Calculated properties

Crystal; Space group; Case; Functional; Volume [Å³ per atom]; measured
hexagonal Nb2VN3; P-6m2; (0001) biaxial strain, ε = +3.6%; r2SCAN; 10.8; -
AlB2-type ZrB2; P6/mmm; -; PBE; 10.2; volume 10.18 Å³/atom (diffraction)
YCuSe2; P21/c; -3% biaxial strain in the (100) plane; PET-OMat-S+D3(BJ) (machine-learned potential); 19.6; -
monoclinic CaBrCl; P2/m; (001) biaxial strain, ε = -1.2%; PBE+D3(BJ); 29.4; -
orthorhombic SiO2; Ima2; -; rSCAN; 17.9; SiO2 (P3221): volume 12.55 Å³/atom (diffraction)
trigonal In3PAs2; P3m1; -; LDA; 26.4; -
hexagonal InGaO3; P6_3/mmc; uniaxially strained by +1.5% along [0001]; SevenNet-0 (machine-learned potential); 12.0; unstrained InGaO3 (P63/mmc): volume 11.42 Å³/atom (diffraction)
tetragonal InTe; -; pressure: 4 GPa; PBE; 29.1; InTe (Fm-3m) at ambient pressure: volume 29.22 Å³/atom (diffraction)
trigonal HfZrSe3Te; P3m1; -; r²SCAN+D3(BJ); 26.6; -
SnSiO4; Pmn21; +2.4% biaxial strain in the (001) plane; PET-MAD-S 1.6 (machine-learned potential); 10.1; -
cubic ScTi3N4; Pm-3m; (001) biaxial strain, ε = +2%; PBE; 10.3; -
monoclinic HfPtSe4; P2/m; pressure: 8 GPa; r²SCAN+D3(BJ); 20.2; -